Simulation summary

Zn2OS (I-42d, No. 122), -2.4% biaxial strain in the (100) plane by r²SCAN -> average volume per atom 15.0 A^3/atom
MgCdInBi (Pmmm, No. 47), -1.6% uniaxial strain along [001] by MACE-MPA-0 (machine-learned potential) (remark: doubtful: it relaxed to a cell whose proportions differ from the given one's by over 8%) -> average volume per atom 26.0 A^3/atom
VPd (P4/mmm, No. 123) by HSE06 -> average volume per atom 13.7 A^3/atom
2H delafossite copper aluminum oxide, -2.4% biaxial strain in the (11-20) plane by r2SCAN+D3(BJ)-ATM -> average volume per atom 9.5 A^3/atom [experimental value: unstrained CuAlO2 (P63/mmc): volume = 9.99 Å³/atom (diffraction)]
SnGe3Si6 (R3m), +1.2% biaxial strain in the (0001) plane by PBEsol -> average volume per atom 22.5 A^3/atom
Fe3PdP (Pm-3m) by SCAN -> average volume per atom 14.6 A^3/atom
Ce4Mn4SiGe3 (I4mm), at 5 GPa by HSE06 -> average volume per atom 17.9 A^3/atom
MgHgZn2S4 (R3m, No. 160), +1.2% biaxial strain in the (0001) plane by PBEsol -> average volume per atom 21.8 A^3/atom
tetrataenite (NiFe), +1% biaxial strain in the (110) plane by PBEsol -> average volume per atom 10.9 A^3/atom [experimental value: unstrained NiFe (P4/mmm): volume = 11.49 Å³/atom (diffraction)]
Cs2MoOBr5 (I4mm), +3% biaxial strain in the (001) plane by PBEsol -> average volume per atom 33.9 A^3/atom
TaTiN2 (Pmma, No. 51) by MACE-MPA-0 (machine-learned potential) -> average volume per atom 10.4 A^3/atom
CsCl-type LaZn (Pm-3m, No. 221) by r²SCAN -> average volume per atom 26.4 A^3/atom [experimental value: volume = 26.37 Å³/atom (diffraction)]
PtCu3 (R-3m, No. 166) by HSE06 -> average volume per atom 13.0 A^3/atom
AuGa7 (Fm-3m, No. 225) by HSE12 -> average volume per atom 18.0 A^3/atom
PbCoCu2O4 (P4/mmm) by r²SCAN -> average volume per atom 13.4 A^3/atom
Mg3Zn2O5 (Immm, No. 71), at 6 GPa by SCAN+rVV10 -> average volume per atom 9.1 A^3/atom
chalcopyrite CuBSe2, -4.5% uniaxial strain along [001] by r²SCAN -> average volume per atom 16.7 A^3/atom
CaCuGa2Si (Imm2) by r²SCAN -> average volume per atom 17.6 A^3/atom
ZnHgS2 (I-42d, No. 122) by PET-MAD-S 1.6 (machine-learned potential) -> average volume per atom 22.6 A^3/atom
TiSi2C3 (P3m1, No. 156), at 15 GPa by PBEsol -> average volume per atom 10.4 A^3/atom
BaMn2Sb2 (I4/mmm, No. 139), +1% uniaxial strain along [100] by HSE06 (remark: not the ground state; doubtful) -> average volume per atom 29.8 A^3/atom
MgPt2In (Fm-3m, No. 225) by r²SCAN -> average volume per atom 16.7 A^3/atom
Sn4SeTe3 (R-3m) by SevenNet-0 (machine-learned potential) -> average volume per atom 31.6 A^3/atom
K4SeTe (R-3m, No. 166) by PET-OMat-S (machine-learned potential) -> average volume per atom 42.6 A^3/atom
InAl3PAs3 (Pmm2, No. 25) by r2SCAN+D3(BJ)-ATM -> average volume per atom 23.3 A^3/atom
GaAlBi2 (R3m, No. 160) by r²SCAN -> average volume per atom 32.1 A^3/atom
Si2SO3 (C2, No. 5) by PET-OMAD-S (machine-learned potential) -> average volume per atom 16.7 A^3/atom
NbRh3Ga2 (P4/mmm) by SevenNet-0 (machine-learned potential) -> average volume per atom 14.6 A^3/atom
MoRuCoSi3 (Pmm2, No. 25) by BEEF-vdW -> average volume per atom 14.8 A^3/atom
Ta2AuAl (I4/mmm, No. 139) by PBEsol -> average volume per atom 16.5 A^3/atom
Ta3Au (Cmmm, No. 65) by r²SCAN -> average volume per atom 17.7 A^3/atom [experimental value: Ta3Au (Pm-3n): volume = 17.78 Å³/atom (diffraction)]
Gd3GaO6 (Cm, No. 8) by r²SCAN -> average volume per atom 15.0 A^3/atom [experimental value: Gd3GaO6 (Cmc21): volume = 13.89 Å³/atom (diffraction)]